First-principles data

We ran vdW-DF2 on zinc blende GaSb [F-43m] and found that its V/N is 33.1 Å3/atom. We ran optB88-vdW on Na2SiO3 [Cmc21] and found that its V/N is 12.9 Å3/atom. As measured, it has a volume of 12.58 Å³/atom (diffraction). When BaFe2Se3 [Pnma] is calculated with r²SCAN+D4, the V/N is 25.0 Å3/atom. When BaFe2Se3 (Pnma) is measured, the volume is 24.50 Å³/atom (5 K, diffraction). We ran SCAN on KPb2Cl5 [P21/c] (remark: it relaxed far from the starting structure) and found that its V/N is 27.4 Å3/atom. When it is measured, the volume is 27.44 Å³/atom (diffraction). When B2 NiGa [Pm-3m] is calculated with rVV10, the V/N is 12.6 Å3/atom. In the lab, it shows a volume of 12.02 Å³/atom (diffraction). We ran revPBE+D3 on Cu3N [Pm-3m] and found that its V/N is 13.4 Å3/atom. Measurements on it find a volume of 13.87 Å³/atom (diffraction). When tetragonal CsPb2Br5 is calculated with AM05, the V/N is 35.8 Å3/atom. When trigonal Cs3Bi2Br9 is calculated with PBEsol, the V/N is 38.0 Å3/atom. In the lab, Cs3Bi2Br9 (P-3m1) shows a volume of 38.79 Å³/atom (diffraction).